Computed values

ThCr2Si2-type Co<sub>2</sub>LaSi<sub>2</sub> (I4/mmm) was studied in HSE06 hybrid DFT, where its DOS within ~0.4 eV of E<sub>F</sub> equals 0.289 states/eV per atom. Experimentally, UAs (Fm-3m) has a density of 10.77 g/cm³ (face-centred cubic) and a = 5.77 Å (NaCl type). Within DFT (PBEsol), rock-salt UAs is found to have a calculated density of 11.31 g/cm3, an average nearest-neighbour interatomic distance of 2.843 Å, a unit-cell parameter a of 5.685 Å and a minimum pair distance r<sub>min</sub> around U sites of 2.843 Å. Within TPSS, In<sub>4</sub>NAs<sub>3</sub> (Pmm2) is found to have a calculated energy band gap of 0.00 eV. Al<sub>2</sub>NiTi (P4/mmm) was studied in r2SCAN meta-GGA, where its unit-cell parameter a equals 2.846 Å, its unit cell dimension c equals 6.825 Å, its calculated density equals 4.822 g/cm3 and its average nearest-neighbour interatomic distance equals 2.560 Å. Within DFT-LDA, Ni<sub>4</sub>PdCo<sub>2</sub>Pt (Pmmm) is found to have a volume per atom of 11.3 Å3/atom. MoWZn<sub>2</sub>N<sub>4</sub> (P-6m2) was studied in r2SCAN meta-GGA, where its volume per atom equals 9.9 Å3/atom. Within r2SCAN+D3(BJ)-ATM, C<sub>28</sub>H<sub>16</sub>N<sub>2</sub> (C2/c) (+1.2% [010]/[001] shear strain) (remark: doubtful) is found to have an effective mass of electrons of 4.37 m_0. Pt<sub>7</sub>Co<sub>3</sub> (C2/m) was studied in r2SCAN-L (remark: doubtful: it includes the strain energy of another functional's geometry), where its formation energy per atom equals -0.04 eV per atom. Within DFT (PBEsol), MnFe5CoGe (P2/m) (P2/m order with 32% unlike pairs) is found to have an energy difference ΔE with respect to the Pm ordered configuration of -6.513 meV/atom, a Hill-averaged Poisson ratio of 0.313, a polycrystalline longitudinal sound velocity of 6.040 km s⁻¹, a polycrystalline shear wave velocity of 3.150 km s⁻¹ and a θ<sub>D</sub> from elastic constants of 468.4 K. Co<sub>12</sub>Mo<sub>2</sub>WTa (P-6m2) (+2% biaxial (0001) strain at constant perpendicular cell length) was studied in r2SCAN meta-GGA, where its average nearest-neighbour interatomic distance equals 2.511 Å, its d<sub>min</sub>(W–first shell) equals 2.541 Å and its d<sub>max</sub> from W to its first coordination shell equals 2.588 Å. Within DFT (PBEsol), the gold chromium sulfide AuCrS2 (P2/c, monoclinic) (remark: not the ground state) is found to have a calculated density of 7.256 g/cm3, an average nearest-neighbour interatomic distance of 2.321 Å, a unit-cell parameter a of 6.911 Å, a b of 3.482 Å, a unit cell dimension c of 6.028 Å and a conventional-cell β of 98.94 °. Experimentally, MoFeBa2O6 (Fm-3m) has an ordered moment of 4.1 μB (for Fe, 10 K, neutron powder diffraction). Within LDA (VWN), double perovskite MoFeBa<sub>2</sub>O<sub>6</sub> is found to have a DOS within ~0.2 eV of E<sub>F</sub> of 0.195 states/eV per atom, a spin polarization ratio near the Fermi energy of -99.97 % and a maximum local spin moment of 3.643 μB. BiYLa<sub>2</sub>O<sub>4</sub>Te<sub>2</sub> (Amm2) was studied in DFT (PBEsol), where its lowest zone-centre optic mode frequency (negative when imaginary) equals 64.60 cm^-1. Within SevenNet-l3i5 (machine-learned potential), MnAg3 (Pm-3m) (remark: not the ground state) is found to have an incompressibility of 102 GPa. Measurements on C10H8N6 (P21) at ambient pressure find a volume of 10.59 Å³/atom (172 K, diffraction). C<sub>10</sub>H<sub>8</sub>N<sub>6</sub> (P2<sub>1</sub>) (under an applied pressure of 0.5 GPa) was studied in PET-OMat-S+D3(BJ) (machine-learned potential) (remark: doubtful: it relaxed to a cell whose proportions differ from the given one's by over 8%), where its volume per atom equals 10.1 Å3/atom. delafossite CuYO<sub>2</sub> (R-3m) (+2.4% equibiaxial strain in (10-10)) was studied in HSE06 hybrid DFT, where its volume per atom equals 15.8 Å3/atom. Xe (P6<sub>3</sub>/mmc) (under an applied pressure of 2 GPa) was studied in HSE06+D3, where its volume per atom equals 49.0 Å3/atom. Within LAK, Bi<sub>2</sub>PS<sub>2</sub> (C2/m) (remark: doubtful) is found to have an effective mass of electrons of 0.32 m_0. Within r2SCAN+D3(BJ), EuOI (P4/nmm) is found to have a net magnetization of 2.00 μ_B/atom. In the lab, Nb2PbO6 (R3m) shows a volume of 13.62 Å³/atom (diffraction). Nb<sub>2</sub>PbO<sub>6</sub> (Pmma) was studied in r2SCAN meta-GGA, where its volume per atom equals 14.3 Å3/atom. Sn<sub>4</sub>AlMg<sub>3</sub> (Pmmm) was studied in BEEF-vdW, where its formation energy per atom equals 0.00 eV per atom. Within DFT (PBEsol), perovskite-type Mn<sub>4</sub>C (uniaxial strain ∥ [001]: +3.6%) (remark: doubtful) is found to have a calculated density of 7.266 g/cm3, an average nearest-neighbour interatomic distance of 2.022 Å, a d<sub>min</sub>(C–first shell) of 1.853 Å, a d<sub>max</sub> from C to its first coordination shell of 1.927 Å and an average Poisson strain of -0.373 %. Within LDA+U, VNa<sub>2</sub>KO<sub>4</sub> (I-42m) is found to have a calculated energy band gap of 4.16 eV. Within PET-MAD-S 1.6 (machine-learned potential), B<sub>3</sub>Al<sub>5</sub>As<sub>3</sub>Bi<sub>5</sub> (R3m) is found to have an elastic stiffness coefficient c<sub>44</sub> of 32.01 GPa, a Hill-averaged Poisson ratio of 0.259, a polycrystalline longitudinal sound velocity of 4.121 km s⁻¹, a polycrystalline shear wave velocity of 2.349 km s⁻¹ and a θ<sub>D</sub> from elastic constants of 267.8 K. AlGaAsSb (Pmc2<sub>1</sub>) was studied in r2SCAN meta-GGA, where its formation energy per atom equals -0.35 eV per atom. Within r2SCAN meta-GGA, PtSbSe (P2<sub>1</sub>3) is found to have an incompressibility of 108 GPa. Rb2SbSeCl5 (I4mm) was studied in HSE06 hybrid DFT, where its unit-cell parameter a equals 7.296 Å, its unit cell dimension c equals 10.75 Å, its calculated density equals 3.187 g/cm3, its average nearest-neighbour interatomic distance equals 2.718 Å, its d<sub>min</sub>(Cl–first shell) equals 2.454 Å and its d<sub>max</sub> from Cl to its first coordination shell equals 2.457 Å. Within SCAN+rVV10, PtZrGe<sub>2</sub> (P4/nmm) is found to have a reflectance (589 nm) of 64.94 %, a n(589 nm) of 3.335, an absorption index k at 589 nm of 4.388, a n(193 nm) of 1.597 and an absorption index k at 193 nm of 2.136. Within vdW-DF2, GaZnCo<sub>2</sub>Pt<sub>2</sub>Hf<sub>2</sub> (P-4m2) is found to have a net magnetization of 0.28 μ_B/atom. Within r2SCAN0, CdZn2Se2Te (P3m1) (on the lattice of MgZn2Se2Te) is found to have a calculated energy band gap of 1.77 eV. CuGeSe2 (R-3m) was studied in PET-OMAD-S (machine-learned potential), where its volume per atom equals 18.4 Å3/atom. Within WC, Ga<sub>2</sub>PdMn (P4/mmm) (remark: not the ground state) is found to have a calculated energy band gap of 0.00 eV.